{"formula": "ordered Sr0.75Ca0.25TiO3", "sg": "No. 5", "xc": "r²SCAN", "avg. Bader charge (Sr) [e]": 1.62, "avg. Bader charge (Ca) [e]": 1.63, "avg. Bader charge (Ti) [e]": 2.33, "avg. Bader charge (O) [e]": -1.32}
{"formula": "AcAm3N4", "sg": "Cmmm", "xc": "r²SCAN", "DOS at the Fermi level (SOC included) [per eV per atom]": 0.96}
{"formula": "Y9Mg3C2", "sg": "P-3m1", "xc": "r²SCAN", "yttrium 4d density of states at the Fermi energy per eV per yttrium atom": 1.18, "carbon 2p density of states at the Fermi energy per eV per carbon atom": 0.044}
{"formula": "Ga8Mg3La3", "sg": "No. 71", "xc": "r²SCAN", "reflectance at 450 nm [%]": 61, "reflectance at 550 nm [%]": 59, "reflectance at 633 nm [%]": 60, "reflectance at 650 nm [%]": 60}
{"formula": "Au2PtCa5", "sg": "No. 55", "xc": "r²SCAN", "avg. Bader charge (Ca) [e]": 1.31, "avg. Bader charge (Pt) [e]": -2.49, "avg. Bader charge (Au) [e]": -2.04}
{"formula": "GaLi4Br5", "sg": "No. 156", "xc": "r2SCAN+rVV10", "energy above the hull (EAH) [meV/atom]": 86, "cohesive energy per atom [eV atom⁻¹]": 3.13, "density [g/cc]": 3.08}
{"formula": "NiTbBC", "sg": "No. 129", "xc": "r²SCAN", "density of electronic states at ε_F [per eV per atom]": 0.17}
{"formula": "BiNaRb2Br6", "sg": "No. 14", "xc": "r2SCAN+rVV10", "energy separation ΔE to the next valence band [eV]": 0.00}
{"formula": "EuAg2", "sg": "Imma", "measured": "volume = 24.68 Å³/atom (diffraction)", "xc": "r²SCAN", "average volume per atom [A^3/atom]": 24}
{"formula": "KNi(SeO4)2", "sg": "P-1", "xc": "r2SCAN+U", "⟨μ_spin(Ni)⟩ including induced moments [μ_B]": 1}
{"formula": "Sc4HfCu5", "sg": "P4/mmm", "xc": "r²SCAN", "imaginary part of the interband dielectric function at 0.5 eV": 87, "imaginary part of the interband dielectric function at 0.75 eV": 43, "imaginary part of the interband dielectric function at 1 eV": 17, "imaginary part of the interband dielectric function at 1.25 eV": 10, "imaginary part of the interband dielectric function at 1.5 eV": 8.5, "imaginary part of the interband dielectric function at 2 eV": 8.2}
{"formula": "Pd2YLiP2", "sg": "No. 164", "xc": "r²SCAN", "d_NN(Pd–P) [angstrom]": 2.41, "d_NN(Li–Pd) [angstrom]": 2.64, "d_NN(Y–P) [angstrom]": 2.95}
{"formula": "GaMn2NaSe4", "sg": "No. 31", "xc": "r2SCAN+rVV10", "avg. Bader charge (Na) [e]": 0.84, "avg. Bader charge (Mn) [e]": 1.13, "avg. Bader charge (Ga) [e]": 1.12, "avg. Bader charge (Se) [e]": -1.06}
{"formula": "NpYLi2O6", "sg": "No. 148", "xc": "r2SCAN shifted to the HSE06 gap", "index of refraction at 589 nm for light polarized perpendicular to the c-axis": 2.17, "index of refraction along c at a wavelength of 589 nm": 2.12}
{"formula": "PtIr9Rh2", "sg": "No. 123", "xc": "r²SCAN", "average volume per atom [A^3/atom]": 14}
{"formula": "PuBa6O8", "sg": "No. 225", "xc": "r2SCAN+U", "electron occupation of the 5p subshell per barium atom": 5.9, "occupied Ba 5p band center relative to the valence band maximum [eV]": -12.01, "electron occupation of the 6d subshell per plutonium atom": 1.5, "occupied Pu 6d band center relative to the valence band maximum [eV]": -2.82, "electron occupation of the 5f subshell per plutonium atom": 4.8, "occupied Pu 5f band center relative to the valence band maximum [eV]": -1.16}